## Sr5Sn3 [I4/mcm, No. 140], holes
HSE06 with spin–orbit coupling results
Seebeck coefficient at 300 K and a carrier concentration of 1e+18 cm⁻³: -6 μV K⁻¹
Seebeck coefficient at 300 K and a carrier concentration of 1e+19 cm⁻³: 1 μV K⁻¹

## WSe2 monolayer–a-Al0.8Si0.2O1.6 interface
r2SCAN meta-GGA results
remark: a learned potential made the glass; this method failed its lab check
density of the dielectric: 2.727 g/cc
insulator's high-frequency relative permittivity ε_∞: 2.516

## cubic HfW2O8, Nb_W defect, Wyckoff position 4a at (0.85, 0.85, 0.85), chemical potentials most favourable to the defect
r2SCAN with HSE06 band edges results
remark: further charges may be stable
formation energy with the Fermi level at midgap: 0.95 eV

## wurtz-stannite Cu2MgSiS4, at the r²SCAN equilibrium geometry
G₀W₀@HSE06 results
calculated minimum direct band gap: 3.57 eV
observed: optical gap = 3.2 eV (at an unstated temperature, by diffuse reflectance)